At the r2SCAN level, CaP2S6 (C2/c) (remark: without LO-TO splitting) shows a highest phonon wavenumber at q = 0 (without LO–TO splitting) of 636 cm⁻¹.

According to r2SCAN+rVV10, Hg2Cd3SeS4 (I-4m2) (remark: without LO-TO splitting) has a highest phonon wavenumber at q = 0 (without LO–TO splitting) of 287 cm⁻¹.

According to r2SCAN, indium niobate (P2/c) (remark: without LO-TO splitting) has a highest phonon wavenumber at q = 0 (without LO–TO splitting) of 807 cm⁻¹. Experimentally, it has a highest zone-centre phonon of 817 cm⁻¹ (powder, Raman spectroscopy).

At the r2SCAN level, Bi2Ta3S6 (bismuth tantalum sulfide) (P6_3/mcm) (remark: without LO-TO splitting) shows a highest phonon wavenumber at q = 0 (without LO–TO splitting) of 397 cm⁻¹.

According to r2SCAN+rVV10, CsPrS2 (cesium praseodymium sulfide) (P6_3/mmc) (remark: without LO-TO splitting) has a highest phonon wavenumber at q = 0 (without LO–TO splitting) of 278 cm⁻¹.

According to r2SCAN, ordered Cd0.25Zn0.75O (P3m1) (remark: without LO-TO splitting) has a highest phonon wavenumber at q = 0 (without LO–TO splitting) of 578 cm⁻¹.

According to r2SCAN, copper disulfide (Pnnm) (remark: without LO-TO splitting) has a highest phonon wavenumber at q = 0 (without LO–TO splitting) of 523 cm⁻¹. As measured, CuS2 (Pa-3) has a highest zone-centre phonon of 512 cm⁻¹ (powder, Raman scattering in a diamond anvil cell).

According to r2SCAN, LaBS3 (P21/m) (remark: without LO-TO splitting) has a highest phonon wavenumber at q = 0 (without LO–TO splitting) of 868 cm⁻¹.